Simulation summary

Compound & Symmetry & System & lab value & Functional & Remark & Result \\
\hline
SrBaPbF6 & #156 & - & - & PBEsol & - & mean electronic relative permittivity 2.689; long-wavelength refractive index (mean over directions) 1.640; birefringence (extraordinary less ordinary index) -0.018 \\
CdZn5S3Se3 & #156 & gallium on the zinc site (site 3 of 5), x_Ga = 5% & - & HSE06 & - & computed widest gap near the Fermi level 0.981 eV; computed gap between filled and empty levels 0.000 eV \\
Heusler MnFe2Al & #225 & neutral manganese-on-aluminum antisite defect, 32-atom supercell & - & PBE & - & mean outward shift of the defect site's first shell of neighbours -0.046 Å; largest shift of a host atom 0.046 Å \\
zinc-blende GaN & F-43m & (110) surface, 9.7 Å film & GaN (P63mc): ionisation energy = 7.5 eV (p-type; sum of electron affinity and band gap) & PBE & - & ionization energy 5.75 eV \\
ordered PbS0.8Se0.2 & #12 & (100) facet, 6.2 Å thin film & - & r2SCAN & - & mean distance to the nearest neighbour 2.727 Å; distance between the film's outermost nuclei 4.810 Å; shortest distance between two atoms 2.691 Å \\
α-Rh2O3 & - & (0001) facet, 6.9 Å thin film & - & PBEsol & - & mean distance to the nearest neighbour 1.968 Å; distance between the film's outermost nuclei 5.662 Å; shortest distance between two atoms 1.914 Å \\
IrSn2 & #225 & - & volume = 21.22 Å³/atom (diffraction) & PET-OMAD-S (machine-learned potential) & - & volume 21.2 Å³ per atom \\
PbFCl-type SrFCl & - & sulfur on the chlorine site, substitution level 1/8 & - & r2SCAN & - & net spin moment of the cell 0.999 μB; largest spin moment on one atom 0.515 μB \\
SnGe4SeTe4 & #160 & (11-20) facet, 4.2 Å thin film & - & PBEsol & - & electron affinity 4.00 eV \\
LiCrPBr & #156 & (11-20) facet, 5.3 Å thin film & - & PBE & - & ionization energy 4.75 eV \\
ordered Sc0.75Al0.25N & #139 & neutral vacancy on the nitrogen sublattice (next to 1 Al and 5 Sc), 32-atom supercell & - & PBE & doubtful & net spin moment of the cell 0.122 μB; largest spin moment on one atom 0.009 μB \\
B1 PbS & - & (001) facet, 5.9 Å thin film & - & LDA & doubtful: it includes the strain energy of another functional's geometry & surface energy 0.25 J/m² \\